cubic TiIrCu4 in F-43m
functional: DFT (PBEsol)
polycrystalline Poisson's ratio ν (Hill average): 0.341
longitudinal acoustic velocity (polycrystalline average): 5.223 km/s
transverse elastic wave velocity in the polycrystal: 2.569 km/s
Θ_D (elastic): 372.2 K

rhombohedral Sc2NbMo3 in R-3m
functional: DFT (PBEsol)
N(E) within ~0.2 eV of E_F: 1.259 states/eV per atom
G_VRH: 46.33 GPa
isotropic Young's modulus in the Voigt–Reuss–Hill (VRH) scheme: 126.7 GPa
c11: 230.0 GPa
c12: 134.6 GPa
c13: 117.9 GPa

orthorhombic Zr2WRu3Si3 in Amm2, (001) in-plane biaxial strain of -1.5%
functional: r2SCAN meta-GGA
unit-cell edge length a: 3.677 Å
b-axis length: 10.81 Å
unit-cell parameter c: 6.759 Å
mass density: 9.317 g/cm3
mean nearest-neighbour (NN) spacing: 2.518 Å
minimum first-shell distance around Si: 2.371 Å

monoclinic CdPbHg6Se8 in Pm
functional: DFT (PBEsol)
V/N: 30.0 A^3/atom

orthorhombic ScNbO4 in Cmmm
functional: r2SCAN meta-GGA
V/N: 12.1 A^3/atom

monoclinic Mg2LuSbO6 in C2/m
functional: AM05
conduction-band effective mass: 0.32 m0

tetragonal BaLaTi2O6 in P4/mmm, at a pressure of 20 GPa
functional: WC
N(E) within ~0.2 eV of E_F: 0.234 states/eV per atom

Ba3IrO6 in C2/m
functional: vdW-DF-cx
maximum local spin moment: 1.437 μB

orthorhombic KNaTa2O6 in Amm2, (100) in-plane biaxial strain of +1.5%
functional: r2SCAN meta-GGA
calculated minimum direct band gap: 3.073 eV

triclinic CH3N3O2S in P-1, at a pressure of 0.5 GPa
functional: RS-DDH
calculated minimum direct band gap: 7.663 eV

tetragonal K2AlH5 in P4/mmm
functional: DSH
calculated minimum direct band gap: 5.293 eV

tetragonal BaAu3Si in P4/nmm
functional: HSE06 hybrid DFT
calculated VBM–CBM gap: 0.00 eV

orthorhombic PtSeO4 in Cmcm
functional: r2SCAN+rVV10
E_form: -0.62 eV/atom

Ge3Se2S in Amm2, +1.6% biaxial strain in the (001) plane, other dimensions held
functional: HSE06 hybrid DFT
calculated VBM–CBM gap: 0.00 eV

cubic KrF2 in Fm-3m
functional: r2SCAN+D3(BJ)
E_form: 0.76 eV/atom
measured: KrF2 (solid): formation enthalpy = 18.8 kJ/mol, or 0.0649 eV/atom (298 K)

rhombohedral ZrTiPd2Si2 in R3m, (11-20) in-plane biaxial strain of +1.6%
functional: AM05
direction-averaged hole mass m_h (harmonic mean): 0.733 m0

orthorhombic RePt3O6 in Cmmm, with the lattice vectors of MnPt3O6
functional: PBEsol+U
N(E) within ~0.2 eV of E_F: 0.546 states/eV per atom

rhombohedral In2Al5As4Sb3 in R3m
functional: r2SCAN meta-GGA
remark: doubtful: the gap is so narrow that the bands may be crossed or inverted
calculated minimum direct band gap: 0.131 eV

trigonal Hg3Mn3Se2Te4 in P3m1
functional: DFT (PBEsol)
E_form: -0.02 eV/atom

orthorhombic GeS in Pnma, +5.4% shear strain between [010] and [001]
functional: DFT-LDA
direction-averaged hole mass m_h (harmonic mean): 1.075 m0
measured: unstrained GeS (orthorhombic layered, Pnma): hole mass = 1.59 m_e (along b, 77 K, ARPES)

hexagonal Cr3AlN2 in P63/mmc, with the lattice vectors of Ti3AlN2
functional: SevenNet-l3i5 (machine-learned potential)
bulk modulus B: 148 GPa

trigonal BaSrRh2O6 in P3m1, (0001) in-plane biaxial strain of +1.2%
functional: r2SCAN meta-GGA
V/N: 14.3 A^3/atom

Sr8SnPbO12 in R-3, +2% uniaxial strain along [11-20]
functional: PET-MAD-S 1.6+D3(BJ) (machine-learned potential)
V/N: 15.7 A^3/atom

rhombohedral RuInF6 in R-3m
functional: DFT (PBEsol)
remark: not the ground state; doubtful
unit-cell edge length a: 7.586 Å
unit-cell parameter c: 7.390 Å